Simulation summary

YbRu$_{2}$Si$_{2}$ (space group I4/mmm), neutral ytterbium vacancy (V$_{\mathrm{Yb}}$), 25-atom simulation cell by revTPSS => mean density of states in a window of roughly ±0.4 eV centred on E$_{F}$ 0.477 states/eV per atom
KCdCO3F (space group P-6c2) by HSE06 => computed largest energy gap near the Fermi level 4.923 eV, computed gap between the highest occupied and lowest unoccupied levels 4.923 eV; vs expt.: KCdCO3F (P-6m2): optical gap 5.46 eV (powder, UV-vis diffuse reflectance)
ordered In$_{0.8}$Al$_{0.2}$As$_{0.4}$Sb$_{0.6}$ (space group Imm2) by PBEsol => ΔH$_{f}$ -0.1 eV atom⁻¹
K2AlF6, (10-10) film, about 10 Å thick (on the ordered crystal's own axes), with Na for the outermost K by PBEsol => E$_{vac}$ − E$_{F}$ 8.4 eV
Hf$_{5}$In$_{3}$ (space group P4/mmm) by r²SCAN => ΔH$_{f}$ -0.2 eV atom⁻¹
ordered Sr$_{0.75}$Ca$_{0.25}$FeO$_{3}$ (space group Amm2) by HSE06 => mean density of states in a window of roughly ±0.4 eV centred on E$_{F}$ 0.072 states/eV per atom, spin polarization near E$_{F}$ 99.51 %, largest single-site spin moment (m$_{max}$) 3.622 μB
Cu$_{2}$ZnSiS$_{3}$Te (space group Cm) by TM => m$_{e}$* 0.21 m_0
Ta$_{3}$W$_{3}$Mo$_{2}$ (space group Amm2), hafnium substituting for tantalum (Hf$_{\mathrm{Ta}}$) (next to 2 Mo, 2 Ta and 4 W), site fraction 1/12 by PBEsol => mean density of states in a window of roughly ±0.4 eV centred on E$_{F}$ 0.617 states/eV per atom
ordered YIr$_{2}$Ge$_{0.5}$Si$_{1.5}$ (space group P$\bar{4}$m2), neutral boron at an interstitial site (B$_{\mathrm{i}}$), 30-atom simulation cell by HSE06 => mean density of states in a window of roughly ±0.4 eV centred on E$_{F}$ 0.303 states/eV per atom
Sr2PtZn (space group Amm2) by PET-MAD-S 1.6 (machine-learned potential) => lowest zone-centre optic mode frequency (negative when imaginary) 81.57 cm^-1
wurtzite MgSe (space group P6$_{3}$mc), antimony substituting for selenium (Sb$_{\mathrm{Se}}$), site fraction 1/24 by WC => M$_{tot}$ per cell 1 μB, largest single-site spin moment (m$_{max}$) 0.563 μB
Ta3FeS6 (space group P6322), Mn substituting for Fe, 1 in 4 by r²SCAN => mean density of states in a window of roughly ±0.4 eV centred on E$_{F}$ 0.420 states/eV per atom, spin polarization near E$_{F}$ -21.47 %, M$_{tot}$ per cell 16.48 μB, largest single-site spin moment (m$_{max}$) 4.297 μB
La$_{6}$Ni$_{4}$N$_{6}$SbP$_{3}$ (space group Amm2) by HSE06 => computed E$_{gap}$ 0.0 eV
UAsS (space group I4/mmm), neutral S vacancy, 30-atom cell, from the pure elements by MACE-MPA-0 (machine-learned potential) => formation energy E$_{f}$ 3.9 eV
PtAg$_{3}$ (010) surface (space group C2/m), 7.1 Å thick by PET-MAD-S 1.6 (machine-learned potential) => surface energy per unit area 1.3 J/m2
TaCuAl$_{2}$ (space group P4/mmm), neutral antisite aluminum on the copper sublattice (Al$_{\mathrm{Cu}}$), 32-atom simulation cell by PBEsol => mean density of states in a window of roughly ±0.4 eV centred on E$_{F}$ 0.306 states/eV per atom